Within r2SCAN, monoclinic HfO4V (space group No. 12) ((001) biaxial strain, ε = +0.8%) is found to have a volume of 13.0 Å³/atom.
monoclinic GaIn3SSe2Te (space group No. 8) (Cm ordering, 50% unlike pairs) was studied in HSE06+D3, where its volume equals 29.6 Å³/atom.
monoclinic Al3Ga2N4P2Sc (space group No. 8) ((001) biaxial strain, ε = +2%) was studied in PBEsol, where its volume equals 14.6 Å³/atom.
monoclinic CoNi3Sn2Y4 (space group No. 8) was studied in PET-MAD-S 1.6 (machine-learned potential), where its volume equals 20.3 Å³/atom.
Within PBEsol, orthorhombic Au6InSb (space group No. 25) (-3% [100] uniaxial strain) is found to have a volume of 18.3 Å³/atom.
triclinic As4B2GaIn (space group No. 1) was studied in r2SCAN, where its volume equals 19.2 Å³/atom.
orthorhombic AlO4Pt (space group No. 47) was studied in PBEsol, where its volume equals 10.0 Å³/atom.
orthorhombic Pd3Ti (space group No. 59) was studied in MACE-MPA-0 (machine-learned potential), where its volume equals 15.3 Å³/atom. Experimentally, Pd3Ti (Pm-3m) has a volume of 13.94 Å³/atom (diffraction).
Within r2SCAN+D3(BJ), tetragonal CuO3Sn2 (space group No. 99) (+1.5% [110] uniaxial strain) is found to have a volume of 16.0 Å³/atom.
Within HSE06+D3(BJ), rhombohedral HfS3SeW (space group No. 160) is found to have a volume of 19.2 Å³/atom.
Within HSEsol, monoclinic C3NSi2Ti8 (space group No. 8) is found to have a volume of 12.1 Å³/atom.
rhombohedral CdP4SeTl4 (space group No. 160) was studied in SevenNet-0+D3(BJ) (machine-learned potential), where its volume equals 28.1 Å³/atom.
Within PET-MAD-S 1.6 (machine-learned potential), tetragonal Cs2MgSnTe4 (space group No. 121) is found to have a volume of 39.9 Å³/atom.
Within PBEsol, triclinic CuO4W ((001) biaxial strain, ε = +2.4%) is found to have a volume of 11.3 Å³/atom. As measured, unstrained CuO4W (P-1) has a volume of 11.02 Å³/atom (diffraction).
rhombohedral BiNiO3 (space group No. 161) (+1% [0001] uniaxial strain) was studied in PBEsol, where its volume equals 11.2 Å³/atom.
rhombohedral Al4CdSb4Se (space group No. 160) (+2.4% [11-20] uniaxial strain) was studied in r2SCAN, where its volume equals 29.7 Å³/atom.